- Ti₄IrCo [P4/mmm]: PET-OMat-S (machine-learned potential) cell volume per atom 14.9 Å³ per atom
- GdNiGa [P-62m]: PBEsol cell volume per atom 17.4 Å³ per atom
- Ti₄P₅ [I4/m]: PET-MAD-S 1.6 (machine-learned potential) cell volume per atom 16.6 Å³ per atom
- Zr₂Ir₆B [Fm-3m]: mBEEF cell volume per atom 14.2 Å³ per atom
- ordered In₀.₅Al₀.₅Se [P-1]: PBEsol cell volume per atom 25.9 Å³ per atom
- Li₂NiO₂ [P-3m1]: N12 cell volume per atom 8.2 Å³ per atom; vs experiment: Li2NiO2 (Immm): volume 9.39 Å³/atom (diffraction)
- Mn3Ir2Se8 [C2/m]: HISS (remark: not the ground state) cell volume per atom 22.6 Å³ per atom
- Mg2LaZn4 [I4/mmm]: PBEsol cell volume per atom 18.9 Å³ per atom
- CaCu₂SiSe₃Te [Cm]: PET-OMat-S (machine-learned potential) cell volume per atom 24.7 Å³ per atom
- Ni₂Al [Pnma]: mBEEF cell volume per atom 11.1 Å³ per atom
- RbErO₂ [R-3m]: MACE-MPA-0+D3(BJ) (machine-learned potential) cell volume per atom 16.7 Å³ per atom; vs experiment: volume 16.66 Å³/atom (diffraction)
- Zr2RuSi2 [Immm]: r2SCAN cell volume per atom 16.7 Å³ per atom
- Cs₂SrSe₂O₈ [R-3m]: MACE-MPA-0 (machine-learned potential) cell volume per atom 19.0 Å³ per atom
- Y₃Pd₃Zn₂Cd [Amm2]: r2SCAN cell volume per atom 20.2 Å³ per atom
- ordered Mg₀.₂₅Cd₀.₇₅Se₀.₂₅S₀.₂₅Te₀.₅ [Cm]: TM cell volume per atom 29.6 Å³ per atom
- BaSrRu2Te2O12 [C2]: HISS cell volume per atom 14.5 Å³ per atom
- W₃Si₄ [I4/mmm]: r²SCAN+SOC cell volume per atom 13.7 Å³ per atom
- W₂RuSe₄ [P-1]: PET-OMAD-S (machine-learned potential) cell volume per atom 21.0 Å³ per atom
- CrPd₂Ag [P4/mmm]: HISS cell volume per atom 15.9 Å³ per atom
- MgBe3Ge4P8 [C2]: HSE06 cell volume per atom 18.5 Å³ per atom
- AgGa2AsSeS [C2221]: r2SCAN cell volume per atom 23.2 Å³ per atom
- RbNaPtC₆N₆ [P312]: SevenNet-l3i5+D3(BJ) (machine-learned potential) cell volume per atom 19.9 Å³ per atom
- BaMgAg [P4/nmm]: SevenNet-l3i5 (machine-learned potential) cell volume per atom 31.9 Å³ per atom
- Ga4AlP4Sb [Cm]: GFN1-xTB (tight binding) cell volume per atom 23.4 Å³ per atom
- Ni₃Fe [P6₃/mmc]: EAM (force field) cell volume per atom 10.4 Å³ per atom; vs experiment: Ni3Fe (Pm-3m): volume 11.14 Å³/atom (diffraction)
- ordered Cs₁.₅K₀.₅AuP [Pm]: PET-MAD-S 1.6 (machine-learned potential) cell volume per atom 33.5 Å³ per atom
- Ti₆Al₂O [P-3m1]: r2SCAN cell volume per atom 15.0 Å³ per atom
- ordered Cd₀.₆Zn₀.₄Se₀.₂Te₀.₈ [Imm2]: PBEsol cell volume per atom 30.3 Å³ per atom
- rock-salt SnAs: PET-OMat-S (machine-learned potential) cell volume per atom 24.3 Å³ per atom
- Fe₃Pt₂Ni₅ [P2/m]: MACE-MPA-0 (machine-learned potential) cell volume per atom 12.4 Å³ per atom
- PtCu₅Zn₆ [Immm]: PBEsol cell volume per atom 12.6 Å³ per atom
- Mg2Pd3As2 [C2/m]: PBEsol cell volume per atom 16.6 Å³ per atom